We ran DFT-LDA on neutral $\mathrm{Ru_{La}}$ in La$_2$Ru$_3$Ni (R-3m) (relative to the pure elements, supercell of 24 atoms) (remark: doubtful: it includes the strain energy of another functional's geometry) and found that its E$_{form}$ is 3.43 eV.
When CaZr$_2$Ir$_2$ (Fmmm) is calculated with BEEF-vdW, the volume per atom is 22.9 Å³ per atom.
When a neutral Li interstitial in RbAg3CdC6N6 (P312) (34-atom cell, from the pure elements) is calculated with PET-OMat-S+D3(BJ) (machine-learned potential), the E$_{form}$ is -1.47 eV.
We ran rev-vdW-DF2 on $\mathrm{Al_{Sn}}$ in gray tin (tin) (6.25% Al substitution) and found that its D(E) averaged from about 0.4 eV below to about 0.4 eV above E$_F$ is 0.207 states/eV per atom.
We ran r2SCAN meta-GGA on Cs$_2$GeF$_2$Br$_4$ (I4/mmm) and found that its volume per atom is 32.6 Å³ per atom.
We ran DFT (PBEsol) on a neutral Se vacancy in NiSeO3 (Pnma) (40-atom cell) (remark: not the ground state; doubtful: the cell isn't fully relaxed) and found that its M$_{tot}$ per cell is 16.11 μB and its largest on-site spin moment is 1.557 μB.
When neutral $\mathrm{In_{Zn}}$ (site 2 of 3) in La$_2$Pt$_3$Zn$_4$In (P-4m2) (relative to the pure elements, supercell of 30 atoms) is calculated with r2SCAN meta-GGA, the E$_{form}$ is 0.08 eV.
When the (001) surface of Pd2Zn3Al2 (C2/m) (12.6 Å film) is calculated with vdW-DF-cx, the surface energy is 1.96 J m-2.
We ran r2SCAN meta-GGA on Bi substituting for Sn (9-fold site) in Ba3In2Sn3 (P21/m) (1 in 12) and found that its length of lattice vector a is 5.031 Å, its lattice parameter b is 16.94 Å, its c-axis length is 7.070 Å, its average distance from the dopant site to its 2 nearest neighbors is 3.224 Å and its atomic volume change ΔΩ/Ω$_0$ is 0.293 %.
We ran HSE06 hybrid DFT on Sr5CaSSe3Te2 (Cm) and found that its computed band gap is 2.65 eV.
We ran r2SCAN meta-GGA on the (010) surface of Cd3S2Se (Fdd2) (18.8 Å film) and found that its ionization energy is 6.17 eV.
We ran PBEsol+DMFT on a (001) film of Fe2PdNi6 (about 7 Å thick (on the ordered crystal's own axes), with Pt for the outermost Ni) and found that its largest persistent d-electron local moment in the paramagnet is 2.703 μB and its instantaneous d-shell moment (maximum over sites) is 2.882 μB.
We ran EAM (force field) on Zr$_4$Cu$_3$ (I4/mmm) and found that its bulk modulus is 88 GPa.
We ran TASK on an ultrathin sheet of ordered MoSSe$_{0.5}$Te$_{0.5}$ (C2/m) (2-layer) (remark: doubtful) and found that its effective mass of electrons is 0.59 m0.
When SrMg$_2$Zn$_2$In$_2$(11-20) surface (R-3m) (slab thickness = 9.2 Å) is calculated with r2SCAN+D3(BJ)+SOC, the work function is 3.79 eV.
When the (100) face of dizirconium silicide (Zr$_2$Si) (I4/mmm) (slab thickness = 9.7 Å) is calculated with r2SCAN meta-GGA, the mean nearest-neighbour (NN) spacing is 2.773 Å, the film thickness measured between the outermost atomic centers is 8.466 Å and the shortest interatomic contact is 2.692 Å.
We ran DFT-LDA on B substituting for C (next to 2 Ti and 4 Zr) in ZrTi2C3 (I4/mmm) (1 in 15) (remark: doubtful: it includes the strain energy of another functional's geometry) and found that its substitution energy E$_{sub}$ is 1.20 eV.
When neutral $\mathrm{Fe_{Au}}$ in Sc$_2$FeAu (P4/mmm) (cell size N$_{atoms}$ = 32) is calculated with DFT (PBEsol), the D(E) averaged from about 0.4 eV below to about 0.4 eV above E$_F$ is 0.715 states/eV per atom, the spin polarization ratio near the Fermi energy is -10.88 %, the M$_{tot}$ per cell is 0.843 μB and the largest on-site spin moment is 1.151 μB.
When neutral $\mathrm{Va_{Ta}}$ in TiTaCo$_2$ (P4/mmm) (cell size N$_{atoms}$ = 32) is calculated with r2SCAN meta-GGA, the avg. 1NN radial relaxation around the defect (+ outward, − inward) is -0.054 Å and the maximum host-atom displacement is 0.210 Å.
We ran SG4 on $\mathrm{As_{Si}}$ (site 1 of 3) in Sr$_4$GaSi$_3$ (Pmm2) (1 out of 12) (remark: doubtful: it includes the strain energy of another functional's geometry) and found that its substitution energy E$_{sub}$ is -0.64 eV.
When antiperovskite Sr$_3$SnO is calculated with r2SCAN meta-GGA, the volume per atom is 27.4 Å³ per atom.
We ran HSE06 hybrid DFT on Pt$_5$Ni(10-10) surface (P-62m) (slab thickness = 4.1 Å) and found that its D(E) averaged from about 0.2 eV below to about 0.2 eV above E$_F$ is 0.410 states/eV per atom, its spin polarization ratio near the Fermi energy is -35.68 % and its largest on-site spin moment is 1.111 μB.
In experiments on bulk BeO (wurtzite, P63mc), the band gap is 10.6 eV. When the (0001) face of beryllia (BeO) (P6$_3$/m) (slab thickness = 8.3 Å) is calculated with HSE06 hybrid DFT, the computed minimum direct band gap is 7.628 eV.
We ran HSE06 hybrid DFT on Co8NiAg (P3m1) and found that its D(E) averaged from about 0.4 eV below to about 0.4 eV above E$_F$ is 0.224 states/eV per atom, its spin polarization ratio near the Fermi energy is -4.88 % and its largest on-site spin moment is 2.262 μB.